tavorite FeSO4F [C2/c], Ni at the Fe position, on 1 of 4 sublattice sites by DD-RSH-CAM (remark: not the ground state) → calculated largest energy gap near the Fermi level 3.612 eV, calculated electronic gap between occupied and empty levels 2.584 eV, total spin magnetic moment of the cell 16 μ_B, largest on-site spin moment 4.451 μ_B
GeSi2 [I4_1/amd], neutral Si on the Ge site, 30-site supercell by RS-DDH → calculated largest energy gap near the Fermi level 0.922 eV, calculated electronic gap between occupied and empty levels 0.922 eV
ordered ZnCl1.5Br0.5 [Pmm2], Al at the Zn position (next to 2 Br and 2 Cl), on 1 of 8 sublattice sites by vdW-DF-cx → calculated largest energy gap near the Fermi level 2.824 eV, calculated electronic gap between occupied and empty levels 0.000 eV
thallium chromium lead oxide Tl2Cr2PbO8 [R-3m], Ge at the Cr position, on 1 of 4 sublattice sites by r²SCAN → calculated largest energy gap near the Fermi level 1.010 eV, calculated electronic gap between occupied and empty levels 1.010 eV
lanthanum silver cadmium phosphide LaAgCdP2 [P3m1], Ni at the Ag position, on 1 of 9 sublattice sites by DD-r2SCANH (remark: doubtful) → calculated largest energy gap near the Fermi level 0.629 eV, calculated electronic gap between occupied and empty levels 0.629 eV
sodium lithium thallium chloride Na2LiTlCl6 [R3], neutral Tl vacancy, 40-site supercell by HSE06 → calculated largest energy gap near the Fermi level 2.563 eV, calculated electronic gap between occupied and empty levels 2.563 eV, total spin magnetic moment of the cell 3 μ_B, largest on-site spin moment 0.440 μ_B
Ga3Al2N2P3 [I-4m2], neutral N on the P site (next to 4 Ga), 50-site supercell by B3LYP → calculated largest energy gap near the Fermi level 1.355 eV, calculated electronic gap between occupied and empty levels 1.355 eV
ordered LiCl0.5Br0.5 [P-4m2], neutral Br on the Cl site, 32-site supercell by HSE06 → calculated largest energy gap near the Fermi level 6.488 eV, calculated electronic gap between occupied and empty levels 6.488 eV
indium vanadate-I, Nb at the In position (site 1 of 2), 12.5% Nb doping by HSE06 → calculated largest energy gap near the Fermi level 2.537 eV, calculated electronic gap between occupied and empty levels 2.537 eV, total spin magnetic moment of the cell 2 μ_B, largest on-site spin moment 0.732 μ_B
gold copper indium telluride AuCuIn2Te4 [I-42m] by HSE06 → calculated largest energy gap near the Fermi level 0.470 eV, calculated electronic gap between occupied and empty levels 0.470 eV
magnesium manganese chloride Mg2MnCl6, neutral Mn on the Mg site in a sheet, 27-site supercell by r²SCAN → calculated largest energy gap near the Fermi level 3.186 eV, calculated electronic gap between occupied and empty levels 3.186 eV
La4Ti3O12 [R-3], Mo substituting for Ti (site 2 of 2), 1 in 6 by r²SCAN → calculated largest energy gap near the Fermi level 2.344 eV, calculated electronic gap between occupied and empty levels 0.000 eV [measured: undoped La4Ti3O12 (R-3): band gap 3.95 eV (powder, diffuse reflectance onset)]
monoclinic indium germanate, Si at the Ge position, 25% Si doping by WC → calculated largest energy gap near the Fermi level 2.098 eV, calculated electronic gap between occupied and empty levels 2.098 eV [measured: undoped In2Ge2O7 (C2/m): band gap 4.43 eV]
ordered Hg0.4Zn0.6S [Cm], Al at the Zn position (site 3 of 3), on 1 of 9 sublattice sites by HSE06 → calculated largest energy gap near the Fermi level 1.632 eV, calculated electronic gap between occupied and empty levels 0.000 eV
Bi4Sb2SeTe8, sheet by LDA → calculated largest energy gap near the Fermi level 0.668 eV, calculated electronic gap between occupied and empty levels 0.668 eV
gallium aluminum arsenide Ga2AlAs3 [Cc], Sn at the As position (site 3 of 3), on 1 of 24 sublattice sites by PBEsol → calculated largest energy gap near the Fermi level 0.563 eV, calculated electronic gap between occupied and empty levels 0.000 eV
CsFeF4 [Pbcm], Rb substituting for Cs, 1 in 4 by HSE06 (remark: not the ground state) → calculated largest energy gap near the Fermi level 3.745 eV, calculated electronic gap between occupied and empty levels 3.745 eV, total spin magnetic moment of the cell 20 μ_B, largest on-site spin moment 4.374 μ_B
wurtzite-kesterite copper zinc silicon sulfide, Pb at the Cu position (site 2 of 2), on 1 of 8 sublattice sites by HSE06 → calculated largest energy gap near the Fermi level 1.996 eV, calculated electronic gap between occupied and empty levels 0.000 eV [measured: undoped Cu2ZnSiS4 (phase not stated): optical gap 3.25 eV (300 K, unpolarized, absorption)]
beryllium zinc telluride BeZnTe2 [P3m1], neutral Zn on the Te site (next to 1 Be and 3 Zn), 36-site supercell by HSE06 → calculated largest energy gap near the Fermi level 0.761 eV, calculated electronic gap between occupied and empty levels 0.646 eV
LiAuP2 [C2/m], Zn substituting for Au, 1 in 12 by AK13 → calculated largest energy gap near the Fermi level 0.891 eV, calculated electronic gap between occupied and empty levels 0.000 eV
magnesium cadmium mercury telluride MgCd2HgTe4 [Pm] by HSE06 → calculated largest energy gap near the Fermi level 1.283 eV, calculated electronic gap between occupied and empty levels 1.283 eV
MgCd2S2Se [Imm2] by HSE06 → calculated largest energy gap near the Fermi level 2.387 eV, calculated electronic gap between occupied and empty levels 2.387 eV
GaAl3PAs3 [Amm2], neutral As on the P site, 64-site supercell by WC → calculated largest energy gap near the Fermi level 1.215 eV, calculated electronic gap between occupied and empty levels 1.215 eV
La4Y2O9 [Cm], neutral O vacancy (site 9 of 9), 30-atom cell by DD-RSH-CAM → calculated largest energy gap near the Fermi level 3.853 eV, calculated electronic gap between occupied and empty levels 2.231 eV
gallium aluminum nitride Ga5Al2N7 [Imm2], As at the N position (site 4 of 4), 7.14% As doping by PBEsol → calculated largest energy gap near the Fermi level 0.773 eV, calculated electronic gap between occupied and empty levels 0.773 eV
osmium thallium oxide OsTlO3 [R-3], neutral Tl on the Os site, 40-site supercell by HSEsol (remark: doubtful) → calculated largest energy gap near the Fermi level 0.498 eV
Ga3Al2B3P8 [P222], neutral B vacancy (site 3 of 3), 32-site supercell by HSE06 → calculated largest energy gap near the Fermi level 0.595 eV, calculated electronic gap between occupied and empty levels 0.000 eV
YAgTe2O8 [I-4], Nb at the Te position (site 1 of 2), on 1 of 8 sublattice sites by DD-r2SCANH (remark: doubtful: the run may have ended in a false, metastable or unconverged electronic or spin state) → calculated largest energy gap near the Fermi level 2.482 eV, calculated electronic gap between occupied and empty levels 0.000 eV, largest on-site spin moment 0.238 μ_B
magnesium mercury zinc telluride MgHg2Zn2Te5 [I-4m2], Au at the Mg position, on 1 of 5 sublattice sites by HSE06 → calculated largest energy gap near the Fermi level 1.012 eV, calculated electronic gap between occupied and empty levels 0.000 eV
Cs2NaLuAt6 [Fm-3m], neutral Na on the At site, 30-site supercell by r²SCAN → calculated largest energy gap near the Fermi level 2.072 eV, calculated electronic gap between occupied and empty levels 0.568 eV
Ba3NiO4 [R-3c], Ti substituting for Ni, 1 in 4 by HSE06 (remark: doubtful) → calculated largest energy gap near the Fermi level 2.004 eV
zinc aluminate spinel, Ga at the Al position, on 1 of 16 sublattice sites by r2SCAN+rVV10 → calculated largest energy gap near the Fermi level 4.644 eV, calculated electronic gap between occupied and empty levels 4.644 eV